PBE+D3 predicts that trirutile magnesium tantalate has a volume of 11.5 Å³ per atom. In experiments on it, the volume is 11.38 Å³/atom (diffraction).